r²SCAN gives NiTiGe (P4/nmm, No. 129) a DOS near EF (about ±0.2 eV) of 0.456 states/eV per atom.
HSE06+D3 predicts that ZnSn2Mg3O6 (P4mm, No. 99) has a calculated Eg of 2.41 eV.
r²SCAN gives Au2B (Pnnm, No. 58) (at 4 GPa) an atomic volume of 15.1 A^3/atom.
SevenNet-l3i5 (machine-learned potential) gives AsRhF6 (R-3, No. 148) an atomic volume of 14.6 A^3/atom.
r2SCAN+D3(BJ) predicts that C4H4N8 (P2_1/c, No. 14) (at 4 GPa) has a calculated Eg of 2.24 eV.
GGA-PBEsol gives NbTiSr2O6 (C2/m, No. 12) a lowest zone-center optical phonon frequency (negative if imaginary) of 34.59 cm-1.
SevenNet-0+D3(BJ) (machine-learned potential) gives TaLiO2 (P6_3/mmc, No. 194) an atomic volume of 9.5 A^3/atom.
HSE gives Mg2SrAs2O8 (P-3, No. 147) a formation energy per atom of -2.23 eV atom⁻¹.
r²SCAN gives Hf5Ge3 (P6_3/mcm, No. 193) (-1% biaxial strain in the (0001) plane) a lattice constant a of 7.864 Å, a c of 5.549 Å, a D_calc of 12.41 g/cm^3, an avg. NN distance rNN of 2.714 Å, a minimum distance from Ge to its nearest neighbors of 2.693 Å and a first-shell Ge bond distance (max.) of 3.270 Å. Measurements on unstrained Hf5Ge3 (P63/mcm) find a = 7.865 Å (polycrystal, powder X-ray diffraction).
r2SCAN+rVV10 predicts that MnP-type MoAs (Pnma, No. 62) has an atomic volume of 16.2 A^3/atom.
GGA-PBEsol predicts that Na6AsPS8 (Pm, No. 6) (-2% uniaxial strain along [001]) has a calculated Eg of 2.19 eV.
PET-OMat-S (machine-learned potential) gives PbMn3 (Pm-3m, No. 221) (remark: not the ground state) a formation energy per atom of 0.44 eV atom⁻¹.
MACE-MPA-0 (machine-learned potential) gives Ge2Si11C (Imm2, No. 44) an atomic volume of 19.2 A^3/atom.
HSE predicts that Ti3La4O12 (R-3, No. 148) has a calculated lowest direct bandgap of 4.630 eV. When Ti3La4O12 (R-3) is measured, the band gap is 3.9 eV (powder, diffuse reflectance).
GGA-PBEsol predicts that In3AlP2Sb2 (Amm2) (-1% uniaxial strain along [100]) has an E_strain of 0.681 meV atom⁻¹ and a σ (uniaxial, tension positive) of -0.751 GPa.
r²SCAN gives SrNb2O6 (Pbcn) (on the lattice of CaNb2O6) (remark: doubtful) a directional harmonic mean hole mass ⟨1/mh*⟩⁻¹ of 2.288 m_e.
HSE06+D3(BJ) gives SnNbS2Se2 (C2/m, No. 12) a calculated Eg of 0.00 eV.
r²SCAN gives TaNbFe4Pt2 (P4/mmm) (spins ferromagnetic) a DOS near EF (about ±0.4 eV) of 0.596 states/eV per atom, a spin polarization near EF of -60.43 % and a highest spin moment of any atom of 2.185 μB.
GGA-PBEsol gives ZrO2 (P4_2/nmc, No. 137) (+2.25% shear strain between [001] and [110]) (remark: doubtful) a directional harmonic mean hole mass ⟨1/mh*⟩⁻¹ of 1.543 m_e.
DFT-LDA gives perovskite TaKO3 (-1% biaxial strain in the (110) plane) an average electron effective mass of 0.37 m_e. When unstrained TaKO3 (perovskite, Pm-3m) is measured, the electron mass is 0.8 m_e (density-of-states, Seebeck coefficient).
r2SCAN+rVV10 gives marcasite-type RhN2 (+1.6% uniaxial strain along [010]) a DOS near EF (about ±0.2 eV) of 0.519 states/eV per atom.
revTPSS predicts that Hg2Pb3S4Se (I-4m2, No. 119) (on the lattice of Cd3Hg2S4Se) (remark: doubtful) has an average electron effective mass of 0.52 m_e.
MS-PBEl predicts that Cu4CaP2 (Cmmm, No. 65) has a DOS near EF (about ±0.2 eV) of 0.276 states/eV per atom.
GGA-PBEsol gives BiIn (P4/mmm, No. 123) (at 1 GPa) an atomic volume of 28.1 A^3/atom. Experimentally, BiIn (P4/nmm) at ambient pressure has a volume of 29.88 Å³/atom (diffraction).
r²SCAN predicts that NiFe13 (Amm2, No. 38) (+1.5% biaxial strain in the (100) plane, other dimensions held) (remark: doubtful: it relaxed to a cell whose proportions differ from the given one's by over 8%) has a net magnetization of 2.68 μB per atom.
rVV10 predicts that Zr2WNbS8 (P3m1, No. 156) (at 1.5 GPa) has an atomic volume of 20.4 A^3/atom.
HSE gives CO2 (Cc) a D_calc of 3.095 g/cm^3, an avg. NN distance rNN of 1.379 Å, a lattice constant a of 4.047 Å, a unit-cell parameter b of 6.955 Å, a c of 6.714 Å and a lattice angle β of the conventional cell of 91.53 deg. When CO2 (dry ice, Pa-3) is measured, the density is 1.563 g/cm³.
PBE0 gives Al4GaN2P3 (I-4m2, No. 119) a calculated lowest direct bandgap of 1.266 eV.
EAM (force field) gives CuCo4 (R-3m, No. 166) (remark: without LO-TO splitting) a highest phonon wavenumber at q = 0 (without LO–TO splitting) of 299 cm-1.
PET-OMat-S (machine-learned potential) gives Cu2GeSe3 (Cmc2_1, No. 36) (remark: without LO-TO splitting) a highest phonon wavenumber at q = 0 (without LO–TO splitting) of 256 cm-1.
PET-OMat-S (machine-learned potential) gives W3GaC2 (P63/mmc) (remark: without LO-TO splitting) a highest phonon wavenumber at q = 0 (without LO–TO splitting) of 646 cm-1.
GGA-PBEsol predicts that Ti3SiB (Cmcm, No. 63) (on the lattice of Ti3SiC) has a Debye characteristic temperature from elastic data of 656.7 K.